First-principles data

According to PBEsol, calcium hafnium selenide (Ca₂HfSe₄) in I4/mmm, No. 139 (remark: without LO-TO splitting) has a highest optical phonon frequency at Γ of 268 cm⁻¹. According to HISS, intermetallic Ag₂PdSn in Amm2, No. 38 (lattice parameters set to Ag₂InSn values) has a density of states N(E) averaged over approximately E_F ± 0.2 eV of 0.243 states/eV per atom and a mean carrier speed at the Fermi energy of 7.942 10⁵ m/s. At the PBEsol level, As1 Ga4 N1 P2 in I-42m, No. 121 ([110]–[001] shear strain: +1.8%) (remark: without LO-TO splitting) shows a highest optical phonon frequency at Γ of 541 cm⁻¹. At the LDA level, zinc nitride (ZnN₆) in C2, No. 5 (remark: doubtful: it includes the strain energy of another functional's geometry) shows a ΔH_f of 0.11 eV atom⁻¹. In the lab, ZnN6 (phase not stated) shows a formation enthalpy of 52 kcal/mol (298.15 K). According to PBEsol, Ga1 In1 S2 Te1 in Cc, No. 9 has a speed of sound (shear waves, polycrystal) of 1.647 km/s and an elastic-constant Debye temperature T_D of 180.2 K. According to r²SCAN, cesium silver chloride (Cs₅AgCl₄) in I4/mmm, No. 139 (remark: without LO-TO splitting) has a highest optical phonon frequency at Γ of 135 cm⁻¹. At the r²SCAN level, barium osmium oxide (Ba₂OsO₆) in P-3m1, No. 164 shows a static k value of 22.1. At the r2SCAN+rVV10 level, strontium rhodium silicide (SrRhSi) in P4/nmm, No. 129 shows a calculated bandgap energy of 0.00 eV. At the HISS+SOC level, Cs2AgAuTiS4 in C222 (at 1.5 GPa) shows a mean atomic volume of 26.5 Å³ per atom. At the optB86b-vdW level, sodium magnesium bismuth oxide (Na₃Mg₂BiO₆) in C2/m, No. 12 shows a calculated direct band gap of 2.009 eV. According to PBEsol, CdHgZn4Se2Te4 in C2 has a harmonic average of the effective mass of holes over crystal directions of 0.119 m_0, a VRH shear modulus G of 20.56 GPa, an isotropic Young's modulus in the Voigt–Reuss–Hill (VRH) scheme of 54.35 GPa, a max. Γ phonon freq. (computed cell) of 195.5 cm⁻¹, a ΔH_mix relative to HgZn₂SeTe₂ (Imm2) and CdZn₂SeTe₂ (Imm2) of 0.055 meV per atom and a VRH Poisson's ratio of 0.322. According to GW (G0W0 from PBE), magnesium mercury sulfide (Mg₃HgS₄) in P-43m, No. 215 (at a pressure of 4 GPa) has a calculated direct band gap of 3.438 eV. According to r²SCAN, strontium scandium niobium oxide (Sr₂ScNbO₆) in Fm-3m, No. 225 has a calculated direct band gap of 3.273 eV. According to r²SCAN, alpha-Si3N4 in P31c has a ΔH_f of -1.28 eV atom⁻¹. Measurements on it find a formation enthalpy of -828.7 kJ/mol (powder, 298.15 K, fluorine combustion calorimetry). At the r2SCAN+D4 level, Sr2La2Ag2SeS5 in Cm shows a calculated bandgap energy of 1.45 eV. According to PBEsol, half-Heusler VRuSb has a bulk elastic modulus of 179 GPa.